cubic Fe3Ge (#225), -1% biaxial strain in the (110) plane / DFT (r2SCAN) / density of states N(E) averaged over approximately E_F ± 0.2 eV: 0.664 states/eV per atom / average Fermi velocity: 4.218 10⁵ m/s / spin polarization P close to the Fermi level: -38.04 % / maximum local spin moment: 2.609 μB; vs experimental value: unstrained Fe3Ge (Pm-3m): ordered moment 2.2 μB (for Fe, by magnetisation measurements)
cubic Cs2RbAsF6 (#225), +2.4% biaxial strain in the (110) plane, other dimensions held / DFT (r2SCAN) / E(ε) − E(0): 4.146 meV atom⁻¹ / mean in-plane stress (negative in compression): 1.608 GPa
C16H10ZnN4O2 (P-1), at 2 GPa / PBE0 / computed minimum direct band gap: 4.047 eV
CrCu2ZnN (P4/mmm), -4.5% biaxial strain in the (001) plane / DFT (PBEsol) / atomic volume: 10.6 Å³ per atom